TbMg (Pm-3m): calculated and measured properties

### Volume
| source | value | notes |
|---|---|---|
| DFT-PBEsol | 26.67 Å³/atom | calculated |
| DFT-PBE | 27.41 Å³/atom | calculated |
| DFT-r2SCAN | 27.48 Å³/atom | calculated |
| MACE-MPA-0 (machine-learned potential) | 27.52 Å³/atom | calculated |
| experiment | 26.96 Å³/atom | diffraction |
| experiment | 27.35 Å³/atom | diffraction |

### Lattice constant a
| source | value | notes |
|---|---|---|
| DFT-PBEsol | 3.764 Å | calculated |
| experiment | 3.778 Å | diffraction |